## Y3Si6N11 [#100], biaxially strained by -0.75% in the (110) plane
PBEsol results
volume: 12 Å³ per atom

## HfBaO2F2 [#160], at a pressure of 3 GPa
PET-OMAD-S (machine-learned potential) results
volume: 14 Å³ per atom

## ZnMg2O3 [#164]
PBE+D3 results
volume: 10 Å³ per atom

## SC16 GaAs [#205], at a pressure of 2 GPa
Tersoff (force field) results
remark: doubtful: the result may have an error that comes from the set-up or the analysis
volume: 20 Å³ per atom
experiment: GaAs (F-43m) at ambient pressure: volume = 22.59 Å³/atom (diffraction)

## FeNi [#221]
PBE results
volume: 12 Å³ per atom
experiment: FeNi (P4/mmm): volume = 11.49 Å³/atom (diffraction)

## Ga3As2Sb [#156]
PET-OMat-S (machine-learned potential) results
volume: 26 Å³ per atom

## In3PAsSb [#156]
r²SCAN results
volume: 30 Å³ per atom

## Hf2Ni2Sn [P4/mbm], -0.5% uniaxial strain along [001]
SevenNet-0 (machine-learned potential) results
volume: 17 Å³ per atom

## zinc-blende AlAs [F-43m]
LDA results
volume: 22 Å³ per atom
experiment: volume = 22.67 Å³/atom (diffraction)

## NiCo2Si6 [#164], biaxially strained by -3.6% in the (0001) plane
PBEsol results
volume: 12 Å³ per atom

## TaYO4 [#119]
MACE-MPA-0 (machine-learned potential) results
volume: 15 Å³ per atom
experiment: TaYO4 (P2/c): volume = 12.21 Å³/atom (diffraction)

## SnZr3Ba4O12 [#123]
PBE results
volume: 15 Å³ per atom